Calculated properties

When rhombohedral Be2MgSe5Zn2 (No. 160) is calculated with GW (G₀W₀@r2SCAN), the theoretical minimum direct band gap is 3.467 eV. When triclinic Cs3H4KO4 (No. 1) is calculated with optB86b-vdW, the theoretical minimum direct band gap is 3.694 eV. When trigonal HgSe3TeZn3 (No. 156) is calculated with HSE, the theoretical minimum direct band gap is 0.221 eV. When LaNaS2 (R3m) (on the lattice of LaInS2) is calculated with r2SCAN+rVV10, the theoretical minimum direct band gap is 3.396 eV. We ran r2SCAN+D3(BJ) on rhombohedral Bi2Se6Sr3 (No. 166) (ε_[1-100] = -1.5%, uniaxial) and found that its theoretical minimum direct band gap is 1.038 eV. We ran GGA-PBEsol on orthorhombic ordered Sn0.25Si0.75O2 (No. 71) (cell parameters taken from SnGe3O8) and found that its theoretical minimum direct band gap is 1.888 eV. We ran HSE on monoclinic CdO6Pb2Zn3 (No. 5) and found that its theoretical minimum direct band gap is 2.757 eV. We ran HSE12s on orthorhombic Cu2SnTe3 (No. 44) (biaxially strained by +3% in the (010) plane, cell otherwise fixed) (remark: doubtful) and found that its theoretical minimum direct band gap is 0.309 eV. When tetragonal OSeZr (No. 129) (cell parameters taken from ZrOS) is calculated with SCAN+rVV10, the theoretical minimum direct band gap is 0.638 eV. We ran r²SCAN on monoclinic AgP2 (silver diphosphide) (No. 14) (+1% equibiaxial strain in (100)) and found that its theoretical minimum direct band gap is 0.929 eV. We ran HISS+SOC on monoclinic BaSe6W2 (No. 12) and found that its theoretical minimum direct band gap is 1.249 eV, its GH is 14.96 GPa, its isotropic Young's modulus in the Voigt–Reuss–Hill (VRH) scheme is 40.34 GPa, its Poisson's ratio (Voigt–Reuss–Hill average) is 0.348, its vL (polycrystal) is 3.177 km s⁻¹ and its polycrystalline shear wave velocity is 1.532 km s⁻¹. When tetragonal GeLa2MoO8 (No. 82) (biaxially strained by +2.4% in the (001) plane, cell otherwise fixed) is calculated with DFT-LDA, the theoretical minimum direct band gap is 2.455 eV. When 6H-carborundum (-1% equibiaxial strain in (10-10)) is calculated with r²SCAN, the theoretical minimum direct band gap is 3.509 eV. When unstrained SiC (3C, F-43m) is measured, the smallest direct gap is 6.0 eV (298 K). When orthorhombic zinc germanium dinitride (No. 33) is calculated with B3PW91, the theoretical minimum direct band gap is 3.562 eV. In experiments on it, the band gap is 3.3 eV (orthorhombic). When orthorhombic AlMgO4Sc (No. 74) is calculated with HSE, the theoretical minimum direct band gap is 6.023 eV. When rhombohedral Ag3Br6Lu (No. 146) is calculated with HISS+SOC, the theoretical minimum direct band gap is 3.926 eV. When monoclinic LaSTe3Tl2Y (No. 6) is calculated with optB88-vdW, the theoretical minimum direct band gap is 1.418 eV. When monoclinic In2O3 (diindium trioxide) (No. 12) (ε_[100] = -3%, uniaxial) is calculated with HSE, the theoretical minimum direct band gap is 2.274 eV, the energy difference ΔE with respect to the unstrained lattice is 3.246 meV atom⁻¹ and the uniaxial tensile stress (negative in compression) is -2.740 GPa. In the lab, unstrained In2O3 (cubic bixbyite, Ia-3) shows a band gap of 2.7 eV (single crystal, photoemission). When monoclinic Al2InN6Sc2Y (No. 8) is calculated with RS-DDH, the theoretical minimum direct band gap is 2.546 eV. We ran PBEsol0 on Cd2Si2P3As (C2) and found that its theoretical minimum direct band gap is 2.477 eV. When Li4AuI2Cl (P2/m) is calculated with r²SCAN, the theoretical minimum direct band gap is 2.398 eV. When CdZnSSe (P3m1) is calculated with HSE, the theoretical minimum direct band gap is 2.234 eV. Measurements on Cd0.5Zn0.5S0.5Se0.5 (wurtzite, P63mc) find a band gap of 2.43 eV (film, 300 K, optical transmission). When orthorhombic AlGa2In3N6 (No. 25) is calculated with r²SCAN, the theoretical minimum direct band gap is 0.877 eV. We ran GLLB-SC on downeyite (selenious anhydride) and found that its theoretical minimum direct band gap is 6.098 eV. When tetragonal ordered Sn0.5Si0.5O2 (No. 82) (at 10 gigapascals) is calculated with DSH, the theoretical minimum direct band gap is 6.619 eV. When TaRuSb (F-43m) (+3.6% uniaxial strain along [001], other dimensions held) is calculated with DD-RSH-CAM, the theoretical minimum direct band gap is 2.210 eV. We ran evGW0@r2SCAN on orthorhombic CsCu2F3 (No. 71) and found that its theoretical minimum direct band gap is 2.845 eV. We ran r²SCAN on wulfenite (PbMoO4) (I41/a) (at 9 GPa) and found that its theoretical minimum direct band gap is 2.595 eV. We ran r2SCANh on ZnO (zinc monoxide) ([1-100]–[11-20] shear strain: +1.8%) and found that its theoretical minimum direct band gap is 2.090 eV. In experiments on unstrained ZnO (P63mc), the band gap is 3.37 eV (300 K). When rhombohedral BGa5InP7 (No. 160) is calculated with HSE, the theoretical minimum direct band gap is 0.725 eV and the hole effective mass mh* harmonically averaged over directions is 0.348 m_0. We ran DSH on hexagonal GaLu3N6Y2 (No. 187) and found that its theoretical minimum direct band gap is 2.588 eV. We ran evGW0@r2SCAN on tetragonal Ba2BrInO3 (No. 129) and found that its theoretical minimum direct band gap is 4.133 eV.